Simulation summary

Task: estimate the r2SCAN+rVV10 result for Al2Se3 (aluminium selenide) [Pnma, no. 62].
Answer: calculated lowest direct bandgap 2.08 eV
Experimentally, Al2Se3 (wurtzite, P63mc) has a band gap of 3.1 eV (298 K).

Task: estimate the hybrid DFT (HSE06) result for pyrochlore Y2Hf2O7 [Fd-3m].
Answer: calculated VBM–CBM gap 4.80 eV

Task: estimate the r2SCAN+rVV10 result for AsF5 (arsenic(V) fluoride) [R32, no. 155].
Answer: modulus of rigidity (G) 5 GPa and Young's modulus (Y) 14 GPa

Q: What does r2SCAN+U give for Ba6Ni3Sc2IrO18 [R-3m]?
A: The modulus of rigidity (G) is 73 GPa and the Young's modulus (Y) is 185 GPa.

Q: What does PET-MAD, harmonic, on a structure that the potential relaxed and DFT didn't give for Ba2HfOS3 [C2/m]?
A: The minimum optical mode frequency at Γ from a machine-learning force field (MLFF, imaginary modes negative) is 43 cm^-1, the highest zone-centre mode wavenumber from an ML force field neglecting LO/TO splitting is 713 cm^-1, the lowest cell-doubling zone-boundary phonon frequency (MLIP, imaginary modes shown as negative) is 34 cm^-1, the largest imaginary phonon frequency from a machine-learning potential (given as negative, 0 if none) is 0 cm^-1, the phonon ω_max (MLIP) is 755 cm^-1 and the mean phonon frequency ⟨ω⟩ (MLIP) is 191 cm^-1.

Q: What does hybrid DFT (HSE06) give for CsFeO2 [Cmce]?
A: The magnetization M is 0.00 μB/atom.

Task: estimate the r2SCAN+rVV10 result for ZnMn3Te4 (zinc manganese telluride) [I-42m, no. 121].
Answer: ρ_calc 5.09 g/cm³, signed distance to the hull of all other phases (positive above) 29 meV/atom and cohesive energy 3.29 eV per atom

Q: What does DFT (r2SCAN) give for a (11-1) slab of Ag3F8 (silver fluoride) [P2_1/c, no. 14]?
A: The ionisation energy is 8.74 eV.

Q: What does DFT (r2SCAN) give for NaNiF3 [Pnma]?
A: The average volume per atom is 11.2 Å³ per atom.
In experiments on NaNiF3 (Pnma), the volume is 11.42 Å³/atom (diffraction).

Q: What does r2SCANh give for Sm2O3 (samarium(III) oxide) [R-3c, no. 167]?
A: The formation enthalpy is -3.71 eV per atom.
Experimentally, Sm2O3 (phase not stated) has a formation enthalpy of -1833 kJ/mol (298 K).

Task: estimate the DFT (r2SCAN) result for BaCa2MnPHF4 [P4/nmm, no. 129].
Answer: energy gain ΔE of the spin-spiral (SS) state vs. the lowest collinear state 0.0 meV per magnetic atom, relative reduction in the energy cost of a spin twist due to competing magnetic couplings 85 %, angle away from parallel or antiparallel alignment for the spiral's nearest rotating spins 0.00 ° and spin rotation per unit length along the spiral propagation direction 0 ° per nm

Task: estimate the r2SCAN+D4 result for a (110) slab of Li2CdGe (lithium cadmium germanide) [Fm-3m, no. 225].
Answer: WF 3.59 eV

Task: estimate the DFT (r2SCAN) result for a (110)-oriented antifluorite diiridium phosphide surface.
Answer: WF 5.02 eV

Task: estimate the DFT (r2SCAN) result for Ta5B3 (tantalum boride) [I4/mcm, no. 140].
Answer: formation enthalpy -0.58 eV per atom

Task: estimate the DFT (PBEsol) result for ordered NbAs0.5P0.5 [Pmn2_1, no. 31].
Answer: K0 161 GPa

Task: estimate the r2SCAN+rVV10 result for Mn2SiTe4 [Pnma, no. 62].
Answer: calculated VBM–CBM gap 0.07 eV

Task: estimate the DFT (r2SCAN) result for TiP (titanium monophosphide) [F-43m, no. 216].
Answer: formation enthalpy -0.64 eV per atom
Experiment gives TiP (hexagonal, P63/mmc) a formation enthalpy of -283 kJ/mol (298 K).

Q: What does DFT (r2SCAN) give for K2RuNb3O11 (potassium ruthenium niobium oxide) [P1, no. 1]?
A: The magnetization M is 0.00 μB/atom.

Task: estimate the DFT (r2SCAN) result for Zn2BeO3 (zinc beryllium oxide) [Cc, no. 9].
Answer: average volume per atom 9.8 Å³ per atom

Task: estimate the r2SCAN+U result for CuMgCoO3 [P3m1].
Answer: formation enthalpy -1.58 eV per atom

Q: What does DFT (LDA) give for TbCr3Te3 (terbium chromium telluride) [P-3m1, no. 164]?
A: The noncollinear (NCL) energy gain ΔE vs. the lowest collinear (CL) state is 31.0 meV per magnetic atom, the energy gain of noncollinear order at fixed geometry is 49.8 meV per magnetic atom, the energy gain of noncoplanar order over the lowest coplanar or collinear state is 0.0 meV per magnetic atom, the stabilisation energy of the lowest-energy order found (collinear or non-collinear) with respect to the candidate's own magnetic order is 31.0 meV per magnetic atom, the angle between the nearest non-collinear spins is 120 ° and the ΔE = E(FM) − E(lowest order, noncollinear included) is 324 meV per magnetic atom.

Task: estimate the DFT (r2SCAN) result for YNbF6 (yttrium niobium fluoride) [Imm2, no. 44].
Answer: formation enthalpy -3.71 eV per atom

Q: What does hybrid DFT (HSE06) give for breyite (monocalcium silicate) [P-1, no. 2]?
A: The calculated VBM–CBM gap is 6.59 eV.

Task: estimate the r2SCAN+rVV10 result for Sr2HfS4 (strontium hafnium sulfide) [I-42d, no. 122].
Answer: average volume per atom 22.1 Å³ per atom

Task: estimate the DFT (r2SCAN) result for LiCu2BP2O8(OH)2 [C2/c, no. 15].
Answer: average volume per atom 9.7 Å³ per atom
Measurements on it find a volume of 9.64 Å³/atom (296 K, diffraction).

Task: estimate the DFT (r2SCAN) result for Lu4FeCo3C4 (lutetium iron cobalt carbide) [P4_2/mmc, no. 131].
Answer: K0 142 GPa

Task: estimate the DFT (r2SCAN) result for a (001)-oriented W5Si3-type pentavanadium trisilicide surface.
Answer: surface energy σ 2.45 J/m2

Task: estimate the DFT (r2SCAN) result for intermetallic V5CoGa4 [P4/m, no. 83].
Answer: largest atomic magnetic moment 1.67 μ_B, magnetization 0.00 T, magnitude of the spin polarization at the Fermi level 0.00 % and energy advantage of parallel spin alignment over the best alternative arrangement -26 meV per magnetic atom

Task: estimate the hybrid DFT (HSE06) result for Cd2OTe [I-42d, no. 122].
Answer: calculated lowest direct bandgap 0.61 eV and calculated energy gap including spin-orbit interaction 0.39 eV

Q: What does hybrid DFT (HSE06) give for K2Mg2TeO6 [C2/m, no. 12]?
A: The calculated lowest direct bandgap is 5.27 eV and the calculated energy gap including spin-orbit interaction is 4.96 eV.

Task: estimate the DD-r2SCANH result for AlF3 (aluminum trifluoride) [I4_132, no. 214].
Answer: excess of the smallest direct bandgap over the fundamental bandgap at the DD-r2SCANH level 0.05 eV

Q: What does DFT (r2SCAN) give for intermetallic EuNb2V2 [I4/mmm, no. 139]?
A: The magnetization M is 0.00 μB/atom.